Calculated properties

Experimentally, GaN (P63mc) at ambient pressure has a volume of 11.52 Å³/atom (diffraction). When hexagonal GaN (at a pressure of 6 GPa) is calculated with LDA, the cell volume per atom is 10.9 A^3/atom. We ran GGA-PBE on In2AlAs3 (P3m1) and found that its cell volume per atom is 27.6 A^3/atom.